{"compound": "PtNiSi₂", "space_group": "No. 31", "method": "PBE", "lattice constant a [Å]": 3.521, "lattice constant b [Å]": 5.402, "lattice constant c [Å]": 5.837, "density [g/cm³]": 9.271, "mean distance to the nearest neighbour [Å]": 2.367, "shortest distance between two atoms [Å]": 2.362}
{"compound": "vanadium dioxide", "space_group": "No. 62", "experiment": "VO2 (P21/c): volume 9.79 Å³/atom (diffraction)", "method": "PBEsol", "volume [Å³/atom]": 15.6}
{"compound": "Sr₂F₃Cl", "space_group": "No. 160", "system": "(11-20) slab, 6.3 Å thick layer", "method": "PBE", "mean distance to the nearest neighbour [Å]": 2.453, "distance between the film's outermost nuclei [Å]": 4.737, "shortest distance between two atoms [Å]": 2.312}
{"compound": "HfCoNiSi₂", "space_group": "No. 119", "system": "(100) slab, 7.4 Å thick layer", "method": "PBE+rVV10L", "density of states within about 0.2 eV of the Fermi level [states/eV per atom]": 0.767}
{"compound": "HfZr3C4", "space_group": "Cmmm", "system": "under -2.4% of biaxial strain in the (110) plane", "method": "PBEsol", "density of states within about 0.4 eV of the Fermi level [states/eV per atom]": 0.150}
{"compound": "Cd2Hg3ZnTe6", "space_group": "Cm", "system": "(010) surface, 13.5 Å film", "method": "LDA", "mean distance to the nearest neighbour [Å]": 2.691, "distance between the film's outermost nuclei [Å]": 11.82, "shortest distance between two atoms [Å]": 2.580}
{"compound": "CuBiOTe", "space_group": "No. 129", "method": "PBE", "remark": "doubtful", "density of states within about 0.2 eV of the Fermi level [states/eV per atom]": 0.091}
{"compound": "zirconium nitride", "space_group": "No. 194", "system": "(10-10) slab, 8.2 Å thick layer", "method": "PBE", "remark": "doubtful", "density of states within about 0.2 eV of the Fermi level [states/eV per atom]": 0.344}
{"compound": "CaFCl", "space_group": "No. 194", "system": "(11-20) slab, 3.9 Å thick layer", "method": "r2SCAN+rVV10", "surface energy [J/m2]": 0.53}
{"compound": "A15 Mo₃Ir", "system": "Ni(Ir), 1 in every 8 substituted", "method": "rSCAN", "density of states within about 0.4 eV of the Fermi level [states/eV per atom]": 1.026}
{"compound": "MoWSe4", "space_group": "P-6m2", "system": "S substituting for Se (next to 3 W), 1 in 16", "method": "r2SCAN+D3(BJ)", "substitution energy [eV]": -0.55}
{"compound": "ZnSiCS", "space_group": "No. 160", "method": "PBE+D3(BJ)", "mean electron effective mass [m_e]": 0.32}